DFT results

Crystal & Symmetry & Case & Method & Volume per atom [A^3/atom] & experiment \\
\hline
In₂Sc₃N₅ & I4/mmm, no. 139 & -3% biaxial strain parallel to (001) & PET-OMat-S (machine-learned potential) & 11.7 & - \\
BaPbZr2O6 & Amm2 & +1.5% biaxial strain in the (001) plane & PBEsol & 14.9 & - \\
4H-ZnS & - & +1.5% biaxial strain parallel to (0001) & LDA & 19.0 & unstrained ZnS (4-layer polytype, P63mc): volume = 19.81 Å³/atom (diffraction) \\
KS₃Cl & R3m, no. 160 & - & PBE+D3(BJ) & 28.1 & - \\
HgSrCl₃ & R3c, no. 161 & - & PET-MAD-S 1.6 (machine-learned potential) & 31.5 & - \\
SnPb₄S₅ & R-3m, no. 166 & - & PBEsol & 25.3 & - \\
Al₄Te₂SeS & P3m1, no. 156 & +1% uniaxial strain parallel to [1-100] & PBE+D3(BJ) & 26.6 & - \\
Cs₂SeBr₆ & Fm-3m, no. 225 & +1% biaxial strain parallel to (001) & PET-OMat-S (machine-learned potential) & 39.1 & - \\